Calculated properties

crystal & space group & case & theory & remark & result & expt. \\
\hline
quadruple perovskite SrFe$_4$Cu$_3$O$_{12}$ & - & - & r²SCAN+rVV10 & doubtful & density of states within about 0.4 eV of the Fermi level 0.239 states/eV per atom; spin polarisation near the Fermi level 13.43 %; largest spin moment on one atom 3.270 μB & - \\
SrBi$_2$O$_4$ & #12 & - & r²SCAN+D3(BJ) & - & lattice constant a 19.25 Å; lattice constant b 4.337 Å; lattice constant c 6.006 Å; density 7.561 g/cm³; mean distance to the nearest neighbour 2.132 Å; β of the conventional cell 93.56 ° & a = 19.301, b = 4.356, c = 6.105 Å (X-ray powder diffraction, on the paper's own axes), density 7.392 g/cm³ (from XRD lattice parameters) \\
Y5PtZn4 & P4/mmm & (110) surface, 5.0 Å film & r²SCAN+SOC & - & work function 3.32 eV & - \\
ordered RbNa$_{0.5}$Li$_{0.5}$Te & #115 & neutral vacant lithium site, 24-atom supercell, referenced to the pure elements & r2SCAN meta-GGA & - & formation energy 2.63 eV & - \\
LaSc2Rh9 & C2/m & - & HSE06 hybrid DFT & doubtful: it includes the strain energy of another functional's geometry & formation energy -0.64 eV/atom & - \\
PdTl$_2$Cl$_6$(111) & #225 & 11.2 Å thin film & HSE06 hybrid DFT & - & electron affinity 5.37 eV & - \\
Au2Ag12In5 & - & (100) film, about 13 Å thick (on the ordered crystal's own axes) & r2SCAN meta-GGA & - & density of states within about 0.2 eV of the Fermi level 0.323 states/eV per atom & - \\
LaInAl(11$\bar{2}$0) & #187 & 9.5 Å thin film & AM05 & - & work function 3.51 eV & - \\
IrGe$_4$ & #152 & silver incorporated on the iridium sublattice, 1 in every 6 substituted & DFT (PBEsol) & - & density of states within about 0.4 eV of the Fermi level 0.251 states/eV per atom & - \\
TiCoCuSn & #216 & arsenic incorporated on the tin sublattice, 1 in every 8 substituted & r2SCAN meta-GGA & doubtful: the moment doesn't fit the electron count, so bands are partly filled on this k-mesh & net spin moment of the cell 1.175 μB; largest spin moment on one atom 0.713 μB & - \\
Nb6VPd & I4/mmm & Cu substituting for Pd, 1 in 4 & DFT (PBEsol) & - & density of states within about 0.4 eV of the Fermi level 1.038 states/eV per atom & - \\
TlCuBiCl$_6$ & #5 & - & HSE06 hybrid DFT & - & computed band gap 2.30 eV & - \\